DFT results

compound; space group; system; functional; remark; result; measured
Mg6Rh2Pd; P-3m1; -; r²SCAN; -; phonon-limited resistivity at 300 K 6.8 μΩ cm; -
Hg2Ge2Bi3As; C2; -; r²SCAN+rVV10; -; density of states within about 0.2 eV of the Fermi level 0.096 states/eV per atom; -
Al3NPAs; Cm; -; r²SCAN; -; calculated band gap 0.42 eV; -
Ta3PdZn2; P4/mmm; -; HSE06; -; calculated band gap 0.00 eV; -
ZrPtS3Te; P3m1; biaxially strained by +0.5% in the (0001) plane; rVV10; without LO-TO splitting; highest zone-center phonon frequency 299 cm-1; -
BaSrPb4As4; P2/m; -; HSEsol; doubtful: the gap is so narrow that the bands may be crossed or inverted; calculated smallest direct gap 0.067 eV; -
stannite Cu2HgGeS4; I-42m; -; MS2; -; volume 19.8 Å³/atom; volume 19.84 Å³/atom (diffraction)
chalcopyrite AgGaS2; I-42d; -; PBEsol; without LO-TO splitting; highest zone-center phonon frequency 351 cm-1; highest zone-centre phonon 368.3 cm⁻¹ (E(TO) mode)
NbVAu2; P4/mmm; biaxially strained by +0.75% in the (110) plane; PET-OMat-S (machine-learned potential); -; volume 16.8 Å³/atom; -
LiInMn2Sn2; Imma; -; r²SCAN; doubtful: two programs disagree under PBEsol; density of states within about 0.4 eV of the Fermi level 0.454 states/eV per atom; -
Ca2Cu2PAs; P-6m2; +0.8% uniaxial strain parallel to [1-100]; MACE-MPA-0 (machine-learned potential); -; "energy relative to the unstrained cell 0.490 meV/atom; uniaxial stress, positive in tension 1.005 GPa"; -
Ba2Rh; P63mc; -; PBEsol; -; formation energy -0.12 eV/atom; -
RuPSe; P21/c; P = 12 GPa; PET-MAD-S 1.6 (machine-learned potential); -; volume 15.4 Å³/atom; -
AlB2P3; P3m1; -; HSE06; -; calculated smallest direct gap 2.341 eV; -
TiIrCu; Cmcm; -; HSE06; -; calculated band gap 0.00 eV; -
dialuminum tritelluride; Cc; P = 1.5 GPa; PET-OMat-S (machine-learned potential); -; volume 31.3 Å³/atom; -
RuCu2Al4; I4/mmm; -; PBEsol; -; bulk modulus 140 GPa; -
Ta3ZrVN5; P3m1; -; PBEsol; -; "elastic constant C33 804.9 GPa; elastic constant C44 203.1 GPa; Poisson's ratio (Hill average) 0.222; longitudinal speed of sound in a polycrystal 7.203 km/s; transverse speed of sound in a polycrystal 4.308 km/s; elastic Debye temperature 648.9 K"; -
Al4N3P; P-43m; biaxially strained by +1.5% in the (001) plane; vdW-DF-cx; -; volume 13.0 Å³/atom; -
GeSi7; P-43m; +1.2% uniaxial strain parallel to [111]; HSE06; -; calculated band gap 0.95 eV; -
Al3BP3Sb; Amm2; -; HSE06; -; bulk modulus 91 GPa; -
KZrF5; Immm; biaxially strained by -0.5% in the (001) plane; SG4; -; "energy relative to the unstrained cell 0.639 meV/atom; mean in-plane stress, positive in tension -0.508 GPa"; -
Na2AsPS4; P1; -; HSE06; -; calculated smallest direct gap 2.391 eV; -
InBiCl6; P312; -; PET-MAD-S 1.6+D3(BJ) (machine-learned potential); -; lowest optical phonon at the zone centre (negative if imaginary) 22.94 cm⁻¹; -